(11-20) InAlPAs surface in R3m, No. 160, film 10.2 angstroms in thickness | PET-MAD-S 1.6 (machine-learned potential) | surface energy σ 0.71 J m⁻²
(100) Si5C3Ge2 surface in C2, No. 5, film 7.6 angstroms in thickness | RPBE | ionization potential (IP) 4.18 eV
(001) NaPF6 surface in Fm-3m, No. 225, film 3.9 angstroms in thickness | PBE0@PBE | computed smallest direct gap 10.18 eV
Ga3Al2PSb2As2 in Cm, No. 8 | GGA-PBEsol | computed bandgap 0.52 eV
(100) SnSiO4 surface in Pmn2_1, No. 31, film 9.0 angstroms in thickness | HSE06@PBE | computed bandgap 1.96 eV
FeAsS in P2_1/c, No. 14 | GGA-PBEsol | cell parameter a 5.661 Å | cell parameter along the b axis 5.593 Å | lattice constant c 5.684 Å | mass per unit volume 6.492 g cm⁻³ | ⟨dNN⟩ 2.224 Å | interaxial angle β in the conventional cell 112.2 °; vs lab value: a = 5.761, b = 5.684, c = 5.767 Å (single crystal, 298 K, single-crystal X-ray diffraction, on the paper's own axes), density 6.162 g/cm³ (arsenopyrite, X-ray density)
LaRhGe3 in I4mm, No. 107 | r2SCAN+rVV10 | computed bandgap 0.00 eV; vs lab value: band gap 0 eV (a metal, no gap)
CuAl2-type CrSb2 in I4/mcm, No. 140 | r²SCAN | density of electronic states g(E) within roughly 0.4 eV on either side of the Fermi level 0.575 states/eV per atom | spin polarisation of the electronic states near the Fermi level 14.08 % | largest local magnetic moment (spin contribution) 2.777 μB; vs lab value: CrSb2 (marcasite/loellingite type, Pnnm): ordered moment 1.94 μB (for Cr, 4 K, neutron diffraction)
(11-20) Si2GeSn surface in P3m1, No. 156, film thickness: 8.1 Å, termination: H | r²SCAN | electron affinity 3.28 eV
MgZnO2 in R-3m, No. 166, neutral Mg_{Zn}, 28-atom supercell, referenced to the pure elements | DFT-LDA | formation energy E_f -3.02 eV
ZrSnS4 in P2/m | DFT-LDA (remark: doubtful: it includes the strain energy of another functional's geometry) | heat of formation -1.03 eV per atom
MgZnSn2O6 in R3, No. 146, neutral Mg_{Zn}, 40-atom supercell, referenced to the pure elements | WC (remark: doubtful: it includes the strain energy of another functional's geometry) | formation energy E_f -2.81 eV